DFT results

* (110)-oriented PdTa surface (P4/mmm), film thickness 3.9 Å: HISS workfunction 4.06 eV
* (110)-oriented Li2O3Si surface (Cmc21), film thickness 14.0 Å: revTPSS conduction band minimum below the vacuum level 1.19 eV
* (11-20)-oriented CsLa2O4Rb surface (P-6m2), film thickness 3.7 Å: HSEsol valence band maximum below the vacuum level 3.83 eV
* Cd2Mg3O8Zn3 (P3m1), neutral point defect Zn_Cd (site 1 of 2), 64 atoms per supercell: PBE0-1/3 calculated largest spacing between adjacent energy levels near the Fermi level 3.701 eV, calculated ε(lowest unoccupied) − ε(highest occupied) 3.701 eV
* MgRh4Se8 (F-43m), (001) surface, 10.4 Å film: HSE06 calculated band gap 0.00 eV
* (110)-oriented AsFeMn2 surface (F-43m), film thickness 4.0 Å: HISS magnetic moment 2.74 μB per atom
* As3Ga8P5 (P1), point defect Ge_As (site 3 of 3), 1 out of 6: HSE06 calculated largest spacing between adjacent energy levels near the Fermi level 1.486 eV, calculated ε(lowest unoccupied) − ε(highest occupied) 0.000 eV
* F2HLi (R-3m), point defect S_F, 1 out of 16: r²SCAN (remark: doubtful: two programs disagree under PBEsol) maximum local spin moment 0.551 Bohr magnetons
* LaPt6Ge3Si (P-6m2), Au substituting for Pt (11-fold site), 1 in 18: r²SCAN N(E) within ~0.4 eV of E_F 0.386 states/eV per atom
* Be2SnSiP4 (I-4): HSE06 calculated lowest direct band-gap energy E_dir 1.910 eV
* L12 MnNi3 (Pm-3m): HISS magnetic moment 1.45 μB per atom [experimental value: saturation moment per atom 1.02 μB (atomically ordered)]
* O3RuSr (Imma): r²SCAN volume per atom 12.2 Å^3/atom [experimental value: O3RuSr (Pnma): volume 12.08 Å³/atom (diffraction)]
* CaI6Th (C2/m), freestanding sheet, 3 monolayers: rVV10 conduction band minimum below the vacuum level 3.88 eV
* GeSi (P3m1): rSCAN calculated largest spacing between adjacent energy levels near the Fermi level 0.652 eV, calculated ε(lowest unoccupied) − ε(highest occupied) 0.652 eV [experimental value: Si0.5Ge0.5 (alloy, amorphous): optical gap 1.45 eV (film, hydrogenated a-Si,Ge:H, about 50 at.% Ge, glow discharge, Tauc plot)]
* Pt2SnSr5 (Fmmm), point defect Ni_Pt, 1 out of 8: PET-OMat-S (machine-learned potential) ΔE_sub 1.92 eV
* ScTe (P63/mmc), point defect In_Sc, 1 out of 16: HSE06 N(E) within ~0.4 eV of E_F 0.438 states/eV per atom
* LaRh2Zn5 (Immm), (010) surface, 11.2 Å film: HSEsol (remark: doubtful) N(E) within ~0.2 eV of E_F 0.348 states/eV per atom
* (001)-oriented O4RuZn surface (P2/c), film thickness 7.5 Å: PBEsol surface energy σ 1.07 J m-2
* (001)-oriented AgAl3 surface (Pmmn), film thickness 11.1 Å: PBEsol (remark: doubtful) N(E) within ~0.2 eV of E_F 0.346 states/eV per atom
* AuCa2Pt4Sn3 (P-4m2), neutral point defect V_Pt (site 1 of 3), 30-atom host supercell, chemical potentials taken from the elemental phases: HSE06 (remark: doubtful: it includes the strain energy of another functional's geometry) E_form 1.72 eV
* YHBrI (P63mc), sheet, 4 layers: optB88-vdW calculated lowest direct band-gap energy E_dir 2.715 eV
* Ir3Se2Te4 (C2/m): HSE06 (remark: doubtful: it includes the strain energy of another functional's geometry) E_form -0.48 eV/atom
* Y3Te2Se (I4/mmm): r²SCAN unit cell dimension a 4.245 Å, lattice parameter c 18.42 Å, ρ 6.011 g/cc, ⟨d_NN⟩ 2.880 Å, shortest interatomic distance 2.737 Å
* AlGe7Hf4 (C2), neutral point defect Ge_Al, 48 atoms per supercell: r²SCAN (remark: doubtful: the result may have an error that comes from the set-up or the analysis) mean radial displacement of the defect's first coordination shell (positive outward) 0.017 Å
* Cd3STe3Zn (R3m), neutral point defect Te_i, 32-atom host supercell, chemical potentials taken from the elemental phases: vdW-DF2 (remark: doubtful: it includes the strain energy of another functional's geometry) E_form 2.64 eV
* (100)-oriented AgAuSc surface (P4/nmm), film thickness 8.8 Å: optB88-vdW N(E) within ~0.2 eV of E_F 0.613 states/eV per atom
* (100)-oriented IrLa3Pt2 surface (C2/m), film thickness 6.9 Å: PBEsol workfunction 3.31 eV
* Al5Ga3P8 (Amm2), neutral point defect P_i, 32 atoms per supercell: HSE06 calculated largest spacing between adjacent energy levels near the Fermi level 0.734 eV, calculated ε(lowest unoccupied) − ε(highest occupied) 0.000 eV
* Hf4S9TeZr (P3m1), neutral point defect V_Hf (site 1 of 4), 45-atom host supercell, chemical potentials taken from the elemental phases: optB88-vdW (remark: doubtful: it includes the strain energy of another functional's geometry) E_form 4.43 eV
* Ge2S3SiSnTe5 (P1): r²SCAN enthalpy of mixing ΔH_mix from the P-4 end members SnGe2SiTe8 and SnGe2SiS8 15.46 meV per atom
* Cu2V (P6/mmm): PBEsol N(E) within ~0.2 eV of E_F 0.401 states/eV per atom, mean magnitude of the group velocity on the Fermi surface 3.720 10⁵ m/s, Voigt–Reuss–Hill shear modulus 89.83 GPa, modulus of elasticity (Hill average) 232.5 GPa, single-crystal elastic constant C11 352.5 GPa, single-crystal elastic constant C12 128.0 GPa
* (010)-oriented Al2CuGaHf3Rh2 surface (Amm2), film thickness 12.4 Å: HISS N(E) within ~0.2 eV of E_F 0.357 states/eV per atom